CaLu2Au3 (space group P-3m1)
functional: DFT-r2SCAN
cell volume per atom: 22.0 Å^3/atom

Rb2Gd2Ti3O10 (space group I4/mmm)
functional: DFT-PBE
cell volume per atom: 13.7 Å^3/atom

Ca5V4O9 (space group C2/m)
functional: DFT-PBEsol
cell volume per atom: 11.5 Å^3/atom

Mn2OF5 (space group P1)
functional: DFT-HSE06
cell volume per atom: 12.0 Å^3/atom

cesium hexachloromolybdate(IV) (Cs2MoCl6) (space group I4/mmm)
functional: r2SCAN+rVV10
cell volume per atom: 29.3 Å^3/atom
expt.: Cs2MoCl6 (Fm-3m): volume = 29.58 Å³/atom (293 K, diffraction)

K2NiF4-type calcium orthogermanate (space group I4/mmm)
functional: DFT-HSE06
cell volume per atom: 11.6 Å^3/atom
expt.: Ca2GeO4 (Pnma): volume = 14.46 Å³/atom (295 K, diffraction)

CaPt5 (space group P6/mmm)
functional: DFT-r2SCAN
cell volume per atom: 18.1 Å^3/atom

barium thorate (BaThO3) (space group R-3c)
functional: DFT-r2SCAN
cell volume per atom: 18.4 Å^3/atom
expt.: BaThO3 (Pm-3m): volume = 17.98 Å³/atom (diffraction)

Sr6Ni2Sn (space group Immm)
functional: DFT-r2SCAN
cell volume per atom: 34.6 Å^3/atom

cupromolybdite (Cu3Mo2O9)
functional: DFT-r2SCAN
cell volume per atom: 13.6 Å^3/atom
expt.: volume = 13.74 Å³/atom (diffraction)

manganese orthosilicate (Mn2SiO4) (space group Fd-3m)
functional: DFT-PBE
cell volume per atom: 10.6 Å^3/atom
expt.: Mn2SiO4 (Pnma): volume = 11.61 Å³/atom (diffraction)

carbon (C) (space group Fd-3m)
functional: r2SCAN+D3
cell volume per atom: 5.6 Å^3/atom
expt.: volume = 5.67 Å³/atom (293 K, diffraction)

KYTe2 (space group P6_3/mmc)
functional: r2SCAN+rVV10
cell volume per atom: 35.1 Å^3/atom

Pt2CdZnGa2 (space group P4/nmm)
functional: DFT-r2SCAN
cell volume per atom: 18.3 Å^3/atom

Sn8Si17O32S18 (space group P-3m1)
functional: r2SCAN+rVV10
cell volume per atom: 17.7 Å^3/atom

Sr2ZrCl8 (space group P21/c)
functional: r2SCAN+rVV10
cell volume per atom: 28.7 Å^3/atom

K7Ba4Bi5 (space group I-4)
functional: DFT-r2SCAN
cell volume per atom: 46.9 Å^3/atom

Ba2SrAg3P3 (space group P-6m2)
functional: HSEsol
cell volume per atom: 24.4 Å^3/atom

Hf3Ga11 (space group P4/mmm)
functional: DFT-PBE
cell volume per atom: 17.8 Å^3/atom

manganese dioxide (MnO2) (space group P2_1/c)
functional: DFT-r2SCAN
cell volume per atom: 9.1 Å^3/atom
expt.: MnO2 (P42/mnm): volume = 9.24 Å³/atom (diffraction)

MgTi2B6 (space group R-3m)
functional: DFT-PBE
cell volume per atom: 8.9 Å^3/atom

RbSm5Te8 (space group C2/m)
functional: DFT-PBE
cell volume per atom: 39.5 Å^3/atom

UMnB4 (space group Cmmm)
functional: DFT-PBE
cell volume per atom: 9.5 Å^3/atom

3R-niobium diselenide
functional: r2SCAN+D4
cell volume per atom: 22.8 Å^3/atom
expt.: volume = 21.62 Å³/atom (diffraction)